rVV10 run on C14H16N2Se6 (space group P-1), at 4 GPa (remark: doubtful) finished: hole effective mass m_h* harmonically averaged over directions = 1.984 m₀
hybrid DFT (HSE06) run on La3Y2AlO9 (space group P3m1), on the lattice of La3Y2ScO9 finished: calculated minimum direct band gap = 3.834 eV
DFT (PBEsol) run on Fe3NiN4 (space group P-43m) (remark: doubtful: two programs disagree under PBEsol) finished: n(589 nm) = 2.376, extinction coefficient at 193 nm = 1.286
r2SCAN+D3(BJ) run on Sc3TeS2 (space group P-3m1), at 2 GPa finished: V/N = 22 Å3/atom
HSEsol run on Sc4AsTe4 (space group C2/m) finished: density of electronic states g(E) within roughly 0.2 eV on either side of the Fermi level = 0.249 states/eV per atom
HSE06+D3(BJ) run on C4H5BrN2O (space group P-1), at 3 GPa finished: V/N = 9 Å3/atom; vs expt.: C4H5BrN2O (P-1) at ambient pressure: volume 11.53 Å³/atom (293 K, diffraction)
OFR2 run on Y4AgZn (space group P4/mmm) finished: E_f = -0.2 eV atom⁻¹
DFT (r2SCAN) run on UCdO4 (space group Cmmm), +1.6% uniaxial strain along [001] finished: first-shell U bond distance (max.) = 2.191 Å, strain averaged over the two transverse directions = -0.676 %
hybrid DFT (HSE06) run on TaCoNi2 (space group P4/mmm) finished: V/N = 12 Å3/atom
DFT (PBEsol) run on Sc4In3N7 (space group I4/mmm), -1% biaxial strain in the (001) plane finished: V/N = 12 Å3/atom
DFT (r2SCAN) run on In4Al3As6Sb (space group R3m) finished: E_f = -0.4 eV atom⁻¹
hybrid DFT (HSE06) run on CrPt4NiP (space group P4/mmm) finished: density of electronic states g(E) within roughly 0.2 eV on either side of the Fermi level = 0.366 states/eV per atom, spin polarization near the Fermi level = 31.20 %, largest local spin magnetic moment μ_spin = 3.365 Bohr magnetons